Computed values

compound & space group & method & result & measured \\
\hline
Tm$_{5}$Al$_{2}$Si (thulium aluminum silicide) & Fmmm & PBEsol with Hubbard-I f levels & theoretical Hubbard-I band gap, where it vanishes or is determined by a 4f level 0.0 eV & - \\
C$_{3}$H$_{5}$N$_{3}$S$_{2}$ & P1 & r2SCAN+D4 & magnetic moment 0.0 μB per atom & - \\
Mn$_{3}$Ca$_{2}$Si$_{5}$N$_{10}$ & P1 & r2SCAN & ρ$_{calc}$ 3.84 g/cm^3; energy above the convex hull of competing phases 74 meV/atom; E$_{coh}$ 5.38 eV atom⁻¹ & - \\
MnSnO$_{4}$H & Cc & r2SCAN+rVV10 & V/N 10 Å³ per atom & - \\
CuMg$_{2}$GaS$_{4}$ (copper magnesium gallium sulfide) & Pc & r2SCAN+rVV10 & ρ$_{calc}$ 3.15 g/cm^3; energy above the convex hull of competing phases 49 meV/atom; E$_{coh}$ 4.04 eV atom⁻¹ & - \\
C$_{3}$H$_{3}$S$_{2}$I & P$\bar{1}$ & r2SCAN+D4 & formation energy 0.1 eV atom⁻¹ & - \\
CuS$_{2}$ (copper sulfide) & C2 & r2SCAN+rVV10 & V/N 18 Å³ per atom & CuS2 (P21): volume = 15.50 Å³/atom (293 K, diffraction) \\
MnCrO3 & Pna21 & r2SCAN+U & formation energy -2.1 eV atom⁻¹ & - \\
VNaTeO$_{6}$ & Ima2 & HSE06 & theoretical bandgap 3.4 eV & - \\
CsTl$_{4}$Br$_{5}$ (cesium thallium bromide) & C2/m & PBE & V/N 41 Å³ per atom & - \\
KLiZnSe2 & I-4m2 & GW (G0W0@r2SCAN) & theoretical bandgap 3.6 eV & - \\
Au-In compound AuIn & Cmcm & r2SCAN & rigidity modulus 18 GPa; Young's modulus 50 GPa & - \\